DFT results

ScBa2NbO6 in P4/mmm, +1.6% biaxial strain in the (001) plane
functional: r2SCAN meta-GGA
strain energy per atom: 7.060 meV/atom
average of the two in-plane principal stresses (tension taken as positive): 5.155 GPa

Al2As3Ga in Imm2, at 4.5 gigapascals
functional: GLLB-SC
hole conductivity effective mass (directional harmonic mean): 0.248 mₑ

GaN7Sc3Y3 in R3m
functional: DFT-LDA
mean atomic volume: 12 A^3/atom

GaAlN2 in Pm, +1.5% biaxial strain in the (100) plane
functional: DFT (PBE)
calculated minimum direct band gap: 1.921 eV

L11 CuPt, uniaxial strain ∥ [0001]: -1%
functional: MEAM (force field)
strain energy per atom: 0.579 meV/atom
axial stress under uniaxial loading (tensile positive): -1.345 GPa

Cu2PS2Y in I4/mmm
functional: MACE-MPA-0 (machine-learned potential)
K0: 61 GPa

ZrNBr, sheet, -2% biaxial strain in its plane
functional: DFT-LDA
⟨dNN⟩: 2.301 Å
height difference Δz between the highest and lowest atoms: 5.983 Å
minimum distance from Br to its nearest neighbors: 2.714 Å
maximum distance from Br to its first-shell neighbors: 2.714 Å

HfN2Zr in P4/mmm, uniaxial strain ∥ [100]: +1%
functional: r2SCAN meta-GGA
DOS within ~0.2 eV of EF: 0.304 states/eV per atom
Fermi velocity averaged over the Fermi surface: 10.26 10⁵ m/s
strain energy per atom: 1.317 meV/atom
axial stress under uniaxial loading (tensile positive): 3.541 GPa

InN8ScY6 in C2/m, uniaxial strain ∥ [001]: -1.2%
functional: DFT-LDA
lattice constant a: 21.95 Å
unit-cell parameter b: 3.378 Å
lattice parameter c: 5.773 Å
density: 6.276 g/cm3
⟨dNN⟩: 2.345 Å
minimum distance from N to its nearest neighbors: 2.287 Å

C2NbSb, two-dimensional structure, uniaxial strain of +1.2% in the sheet plane, transverse to the shortest primitive vector
functional: DFT (PBE)
remark: doubtful
electron affinity (EA): 5.1 eV

MoNb2S8W in P3m1
functional: DFT-LDA
remark: doubtful
DOS within ~0.4 eV of EF: 0.351 states/eV per atom

Y2ScAlN4 in Pmm2
functional: SCAN
remark: doubtful: it includes the strain energy of another functional's geometry
ΔEf: -1.7 eV atom⁻¹

GeSi5Sn2 in Cmm2
functional: GFN1-xTB (tight binding)
Voigt–Reuss–Hill shear modulus: 31.40 GPa
Hill Young's modulus EH: 82.07 GPa
Poisson's ratio (Voigt–Reuss–Hill average): 0.307
HV (empirical estimate): 4.742 GPa
speed of sound (longitudinal, polycrystalline): 5.334 km s⁻¹
polycrystalline shear wave velocity: 2.817 km s⁻¹

defect chalcopyrite Ga2HgS4 in I-4, uniaxial strain ∥ [001]: -1%
functional: DFT (PBE)
calculated Eg: 1.6 eV
experiment: unstrained Ga2HgS4 (I-4): band gap = 2.84 eV (single crystal, photoelectric measurements)

FeLa2O6Ti in P4/mmm, at 5 gigapascals
functional: DFT (PBEsol)
mean atomic volume: 11 A^3/atom

Ga2InN3 in P3m1
functional: HSE06@PBE
calculated minimum direct band gap: 1.571 eV

Co6NbW in P-6m2
functional: DFT (PBE)
mean atomic volume: 12 A^3/atom

FeO2Zn in P-6m2
functional: DFT (PBEsol)
remark: not the ground state
DOS within ~0.2 eV of EF: 0.727 states/eV per atom
Fermi velocity averaged over the Fermi surface: 1.727 10⁵ m/s
spin polarization near the Fermi level: -96.14 %
maximum spin magnetic moment on a single atom: 3.581 μB

AgAl5Ga2Gd2 in P4mm
functional: PBE+U
ΔEf: -0.3 eV atom⁻¹

B2NP in P3m1, uniaxial strain ∥ [1-100]: -0.5%
functional: GFN1-xTB (tight binding)
lowest zone-centre optic mode frequency (negative when imaginary): 267.0 cm⁻¹

AlGaIn2N4 in Cm, uniaxial strain ∥ [100]: +0.75%
functional: HSE06@PBE
calculated minimum direct band gap: 1.562 eV

rock-salt BiLa
functional: PET-MAD-S 1.6 (machine-learned potential)
mean atomic volume: 37 A^3/atom

Au2Na in Fd-3m
functional: DFT (PBEsol)
mean atomic volume: 20 A^3/atom
experiment: volume = 20.16 Å³/atom (diffraction)

pyrochlore Lu2O7Zr2 in Fd-3m
functional: DFT (PBEsol)
mean atomic volume: 13 A^3/atom

NNbTa in P3m1, lattice fixed to that of TaNbC
functional: DFT (PBE)
⟨dNN⟩: 2.192 Å
average distance from the N site to its 6 nearest neighbors: 2.195 Å

CLi in Immm, biaxial ε∥ = +3%, (010) plane
functional: DFT (PBE)
hole conductivity effective mass (directional harmonic mean): 1.821 mₑ
strain energy per atom: 5.644 meV/atom
average of the two in-plane principal stresses (tension taken as positive): 2.457 GPa

Mn2CoNi in Pmmm, -1.5% biaxial strain in the (001) plane, other dimensions held
functional: MEAM (force field)
strain energy per atom: 6.556 meV/atom
average of the two in-plane principal stresses (tension taken as positive): -6.290 GPa

CoZnSnO4 in Imma
functional: PBE+U
maximum spin magnetic moment on a single atom: 2.710 μB

AsNbS4, sheet
functional: r2SCAN meta-GGA
remark: doubtful: it includes the strain energy of another functional's geometry
ΔEf: -0.4 eV atom⁻¹

WRu in R-3m
functional: r2SCAN meta-GGA
DOS within ~0.2 eV of EF: 0.900 states/eV per atom
Fermi velocity averaged over the Fermi surface: 5.752 10⁵ m/s

CaF2-type CoSi2, biaxial ε∥ = -1%, (001) plane
functional: SevenNet-0 (machine-learned potential)
mean atomic volume: 13 A^3/atom
experiment: unstrained CoSi2 (Fm-3m): volume = 12.87 Å³/atom (diffraction)

Cu3Au-type InLa3, biaxial ε∥ = +2%, (110) plane
functional: r2SCAN meta-GGA
mean atomic volume: 34 A^3/atom
experiment: unstrained InLa3 (Pm-3m): volume = 32.88 Å³/atom (diffraction)